- tetragonal GaLa4Mg in P4/mmm: DFT (PBEsol) elastic stiffness c11 37.01 GPa, elastic stiffness c12 53.25 GPa, elastic stiffness c13 25.95 GPa, elastic stiffness c33 30.13 GPa, elastic stiffness c44 21.23 GPa, direction-averaged Drude plasma frequency 3.624 eV
- orthorhombic Mg2CdSeTe2 in C222: DFT (PBEsol) lowest ω_opt(Γ) (< 0 if imaginary) 13.24 1/cm
- Mg2Zr2Li in I4/mmm: HSE06 hybrid DFT (remark: doubtful: it relaxed to a cell whose proportions differ from the given one's by over 8%) computed Eg 0.0 eV
- YZrZn2 in Fm-3m: rev-vdW-DF2 (remark: without LO-TO splitting) highest-frequency Γ mode without LO–TO splitting 188 1/cm
- orthorhombic AlWO4 in Cmmm, +2% biaxial strain parallel to (001), zero out-of-plane strain: DFT-LDA computed Eg 0.0 eV
- trigonal In3Rh2 in P-3m1: r2SCAN meta-GGA volume per atom 19 Å^3/atom
- monoclinic NiCoMg4O6 in C2/m: HSE03 largest local spin magnetic moment μ_spin 2.687 μB
- Cd3AsBr2Cl in Pm, on the lattice of Cd3SbBr2Cl: TASK computed Eg 2.1 eV
- cubic Y3ZnC in Pm-3m: r2SCAN meta-GGA volume per atom 23 Å^3/atom
- triclinic TiHfWO6 in P1: DFT (PBEsol) E_form -2.5 eV/atom
- orthorhombic GaTi2Ge3 in Amm2: AM05 N(E) within ~0.2 eV of EF 0.315 states/eV per atom
- CsK2F3 in P-3m1: r2SCAN meta-GGA volume per atom 21 Å^3/atom
- monoclinic ZnAg2SiSSe3 in Cm, -0.8% (100) biaxial strain: HSE06 hybrid DFT largest Se–ligand distance in the first coordination shell 2.659 Å, out-of-plane strain normal to (100) 0.673 %
- monoclinic Rb2Te5 in C2/m: PET-OMAD-S (machine-learned potential) E_form -0.5 eV/atom
- hexagonal Rh3Sc in P6_3/mmc: r2SCAN meta-GGA E_form -0.6 eV/atom; vs observed: Rh3Sc (Pm-3m): formation enthalpy = -207 kJ/mol (give or take 0.015, by direct synthesis calorimetry)
- tetragonal BaZn2GeGa in I4mm: SevenNet-0 (machine-learned potential) E_form -0.4 eV/atom
- tetragonal ordered Cd0.8Zn0.2Se0.2Te0.8 in I-4m2: vdW-DF3-opt1 hole eff. mass (directional harmonic avg.) 0.119 m0
- Sc3IrGa2Al3 in P-62m: N12 E_form -0.8 eV/atom
- tetragonal ordered Cd0.25Hg0.75S in I-42m: PET-OMat-S+D3(BJ) (machine-learned potential) E_form -0.3 eV/atom
- rhombohedral ordered Ga0.25Al0.75P0.5As0.5 in R3m: PBEsol+D3 volume per atom 22 Å^3/atom
- BiSb3P4O4 in P1: vdW-DF-cx hole eff. mass (directional harmonic avg.) 0.273 m0
- tetragonal Ag3PdHf2 in P4mm: PET-OMAD-S (machine-learned potential) bulk elastic modulus 136 GPa
- monoclinic ordered In0.5Ga0.5S0.75Se0.25 in Cm: rVV10 volume per atom 26 Å^3/atom
- monoclinic ordered Ga0.25Al0.75P0.75Sb0.25 in Cm, -1% [010] uniaxial strain: HSE06 hybrid DFT largest Al–ligand distance in the first coordination shell 2.596 Å, mean transverse strain ε_trans 0.234 %